First-principles data

We ran r²SCAN on Th3Ge2 [P4/mbm] and found that its bulk modulus B_0 is 86 GPa.
We ran r²SCAN on Ti16Sn3VO40 [P1, triclinic] and found that its bulk modulus B_0 is 191 GPa.
We ran r²SCAN+rVV10 on Ba2CaP2 [P21/c] and found that its bulk modulus B_0 is 36 GPa.
When In2WO6 [P212121, orthorhombic] is calculated with r²SCAN, the bulk modulus B_0 is 166 GPa.
When lanarkite-type lead oxymolybdate is calculated with r²SCAN, the bulk modulus B_0 is 35 GPa.
When Zr2Co3Si5 [Ibam, orthorhombic] is calculated with r²SCAN, the bulk modulus B_0 is 187 GPa.
We ran r²SCAN on TaNiB2 [Pnma, orthorhombic] and found that its bulk modulus B_0 is 302 GPa.
When Ho3CrO6 [R-3, rhombohedral] is calculated with r²SCAN+U, the bulk modulus B_0 is 169 GPa.
When Ni6Zn3In [P21/m, monoclinic] is calculated with GGA-PBEsol, the bulk modulus B_0 is 174 GPa.
When C14 zirconium dialuminide is calculated with r²SCAN, the bulk modulus B_0 is 122 GPa.
We ran r²SCAN+rVV10 on GaAlO3 [Pna21, orthorhombic] and found that its bulk modulus B_0 is 214 GPa.
When ThHf2N4 [Pnma] is calculated with r²SCAN, the bulk modulus B_0 is 211 GPa.
When Ta4W2Mo3 [P-3m1, trigonal] is calculated with r²SCAN, the bulk modulus B_0 is 251 GPa.
When Gd4O4(BO3)Cl [P21/c, monoclinic] is calculated with r²SCAN, the bulk modulus B_0 is 115 GPa.
When CrB (Cmcm) is measured, the bulk modulus is 269 GPa (powder, X-ray diffraction under hydrostatic compression). When CrB [Cmcm] is calculated with r²SCAN, the bulk modulus B_0 is 285 GPa.
We ran r²SCAN on K6Zn4O6(O2) [P-1, triclinic] and found that its bulk modulus B_0 is 36 GPa.